crystal; symmetry; system; expt.; method; remark; conduction band minimum below the vacuum level [eV]
NaBiS2; R-3m, no. 166; (11-20)-oriented surface, 4.0 Å film; -; PBE+D3(BJ); -; 2.55
SnGeSiN4; P2_1/m, no. 11; (0 1 0)-oriented surface, 7.8 Å film; -; PBEsol; -; 5.45
BaHfSbBi; R3m, no. 160; (11-20)-oriented surface, 4.4 Å film; -; PBE; -; 3.19
ordered MoSe0.5S1.5; -; two-dimensional (2D) nanosheet; -; PBEsol; -; 4.01
SnBiSbTe4; R3m, no. 160; two-dimensional (2D) nanosheet, 2 layers; -; LDA; doubtful; 4.53
KNaSe; F-43m, no. 216; (1 1 0)-oriented surface, 7.7 Å film; -; r²SCAN; -; 1.82
InGaSe2; P63mc; sheet, 2 layers; -; HSE06@PBE; doubtful; 4.47
beta-Si3N4; -; (0001)-oriented surface, 7.3 Å film; Si3N4 (amorphous): electron affinity 2 eV; PBEsol+D3; -; 4.02
Ge4S3Se5; C2; (100) surface, 15.3 Å film; -; PBEsol; -; 4.32
Al3AsSb2; Imm2, no. 44; (0 1 0)-oriented surface, 6.4 Å film; -; PBE+D3; -; 4.89
Ga4TeS3; -; sheet; -; HSE06@PBE; doubtful; 3.92
MoSSe; Pnma, no. 62; two-dimensional (2D) nanosheet, 3 layers; -; rVV10; -; 4.31
Sb2S3; Pnma, no. 62; two-dimensional (2D) nanosheet, 2 layers; -; HSE06@PBE; -; 3.93
SnO; Pmn2_1, no. 31; two-dimensional (2D) nanosheet, 1 layer; SnO (P4/nmm): electron affinity 3.8 eV (printed film about 4 nm thick, UPS); PBEsol+D3; -; 2.84
BiSbSeTe2; P2/m, no. 10; two-dimensional (2D) nanosheet, 1 layer; -; HSE06; -; 4.33
HfSn2S6; -; sheet; -; revPBE; -; 5.63
PbSnSTe; R3m; (11-20) surface, 6.5 Å film; -; PBEsol; -; 4.07
TiSiO4; Pmn2_1, no. 31; (1 0 0)-oriented surface, 4.2 Å film; -; PBE; -; 6.09
HfO2; P4_2/nmc, no. 137; (1 0 0)-oriented surface, 8.9 Å film; HfO2 (phase not stated): electron affinity 2.7 eV; LDA; -; 2.28
InBAs2; R3m, no. 160; (11-20)-oriented surface, 5.7 Å film; -; LDA; -; 4.09
Li3AuH4O4; Cm, no. 8; two-dimensional (2D) nanosheet, 1 layer; -; LDA; doubtful; 3.04
argutite (GeO2); -; (1 0 1)-oriented surface, 7.3 Å film; -; r²SCAN; -; 5.07
wurtzite ZnS; P6_3mc, no. 186; (10-10)-oriented surface, 6.7 Å film; ZnS (zincblende, F-43m): electron affinity 3.9 eV; PBE0@PBE; -; 3.03
CdO; -; (10-10) film, about 12 Å thick; -; vdW-DF-C09; -; 5.25
CdZnTe2; Cm; (010) surface, 4.4 Å film; -; PBE; -; 3.17
β-InSe; -; two-dimensional (2D) nanosheet, 3 layers; InSe (layered, R3m): electron affinity 4.45 eV (few layers); HSE06@PBE; -; 4.48
ordered Ga0.6Al0.4As; Imm2, no. 44; (1 0 0)-oriented surface, 4.1 Å film; -; HSE06@PBE; -; 3.44
N-melilite La2Si3N4O3; -; (1 0 0)-oriented surface, 11.7 Å film; -; WC; -; 2.17
RhTaO4; I41md; (110) surface, 4.7 Å film; -; LDA; -; 6.65
Cs2HfCl6; Fm-3m; (111) surface, 5.9 Å film; -; PBEsol; -; 2.59
CdHgZn3S5; R3m, no. 160; (11-20)-oriented surface, 3.9 Å film; -; HSE06; -; 3.43
fluorite-type SrCl2; -; (1 1 1)-oriented surface, 4.0 Å film; -; PBE+D4; -; 2.24